DFT-PBE gives CeSi (space group Cmcm) a net magnetic moment of 0.00 μB per atom. When CeSi (orthorhombic FeB-type, Pnma) is measured, the saturation moment per atom is 0.875 μB (single crystal). DFT-r2SCAN gives K2Zn3S4 (space group P-4m2) a net magnetic moment of 0.00 μB per atom. DFT-r2SCAN predicts that Ba2CuHgO4 (space group P4/mmm) has a net magnetic moment of 0.00 μB per atom. DFT-r2SCAN predicts that Tl3SeBr (space group Pnma) has a net magnetic moment of 0.00 μB per atom. DFT-r2SCAN gives rutile GeO2 a net magnetic moment of 0.00 μB per atom. r²SCAN+rVV10 gives Th2Ge2Te (space group I4/mmm) a net magnetic moment of 0.00 μB per atom. r²SCAN+rVV10 gives KPrTe2 (space group R-3m) (remark: 4f moments left out) a net magnetic moment of 0.00 μB per atom. DFT-r2SCAN gives BaCuAs (space group P63/mmc) a net magnetic moment of 0.00 μB per atom. DFT-HSE06 gives CuAuSc2O4 (space group R-3m) a net magnetic moment of 0.00 μB per atom. DFT-PBE gives YZrTe (space group P4/nmm) a net magnetic moment of 0.00 μB per atom. DFT-PBE predicts that L12 NbZn3 (space group Pm-3m) has a net magnetic moment of 0.00 μB per atom. DFT-r2SCAN predicts that Cu2Al3 (space group P-3m1) has a net magnetic moment of 0.00 μB per atom. r²SCAN+rVV10 predicts that NaBiF6 (space group R-3) has a net magnetic moment of 0.00 μB per atom. DFT-r2SCAN predicts that Ba2SrPt2 (space group R-3) has a net magnetic moment of 0.00 μB per atom. DFT-r2SCAN predicts that ScOs4Al8 (space group I4/mmm) (remark: the magnetic order is undecided) has a net magnetic moment of 0.04 μB per atom. DFT-r2SCAN gives ZnSO4·H2O (space group C2/c) a net magnetic moment of 0.00 μB per atom.